Simulation summary

Calculations on RbInO2 in R-3m (uniaxially strained by +3% along [0001], zero transverse strain) with LDA yield a strain energy per atom of 7.763 meV atom⁻¹ and a uniaxial stress (tension positive) of 5.415 GPa.
Calculations on Rb5H4Cl in Immm with SevenNet-0 (machine-learned potential) yield an enthalpy of formation of -0.5 eV/atom.
With HSE06, we obtain for WIn2BiO8 in Cmmm a V/N of 13 Å3/atom.
Calculations on TiNbAl4 in Amm2 with PBEsol yield a polycrystalline longitudinal elastic wave velocity vl of 7.432 km/s, an isotropic aggregate VS of 4.456 km/s and a Debye characteristic temperature from elastic data of 586.1 K.
With MACE-MPA-0 (machine-learned potential), we obtain for Ti2TaCu3 in Pmmm a min. optical phonon freq. at Γ (imag. as negative) of 68.15 cm-1.
With SevenNet-l3i5 (machine-learned potential), we obtain for ordered PbS0.5Se0.5 in I41/amd (at a pressure of 2 GPa) (remark: without LO-TO splitting) a maximum zone-center phonon frequency (no LO-TO splitting) of 172 cm-1.
In experiments on AlAs (zinc blende, F-43m) at ambient pressure, the highest zone-centre phonon is 363 cm⁻¹ (Raman). With LDA, we obtain for zinc-blende aluminum arsenide (at a pressure of 6 GPa) (remark: without LO-TO splitting) a maximum zone-center phonon frequency (no LO-TO splitting) of 390 cm-1.
With r²SCAN+D3(BJ), we obtain for ordered BiSbSTe1.5Se0.5 in Cm an average distance between Te and its 3 nearest neighbours of 3.052 Å and an average distance between Se and its 3 nearest neighbours of 2.828 Å.
Measurements on MgO (phase not stated) find a band gap of 7.8 eV (bulk value, approximate). With TASK, we obtain for magnesia (MgO) in R-3m a calculated energy band gap of 6.5 eV.
When unstrained AgAlS2 (P3m1) is measured, the volume is 18.14 Å³/atom (diffraction). Calculations on silver aluminum disulfide (AgAlS2) in P3m1 (biaxially strained by -1% in the (10-10) plane) with SCAN+rVV10 yield a V/N of 18 Å3/atom.
Calculations on MgSnTe2 in P3m1 with PBEsol (remark: doubtful) yield an average electron effective mass of 0.28 m0.
With PBEsol+SOC, we obtain for CeTeCl in P4/nmm a magnetic moment of 0.3 μB per atom.